Simulation summary

MACE-MPA-0 (machine-learned potential) gives rhombohedral BiFeO3 in R3c (-1% uniaxial strain along [0001]) a V/N of 13.0 Å^3/atom. In the lab, unstrained BiFeO3 (R3c) shows a volume of 12.48 Å³/atom (diffraction).
r2SCAN+D3(BJ) predicts that zinc-blende AlP (-3% uniaxial strain along [110]) (remark: without LO-TO splitting) has a top zone-centre optical mode of 456 cm-1. In experiments on unstrained AlP (zincblende, F-43m), the zone-centre TO phonon is 54.5 meV.
DFT-PBE predicts that ordered Na2S0.5Se0.5 in Amm2 has a CBM effective mass of 0.20 m_e.
PBE+U predicts that the silver chromium tantalum oxide AgCrTaO4 in P4322 has a cell parameter a of 6.621 Å and a c lattice constant of 8.784 Å.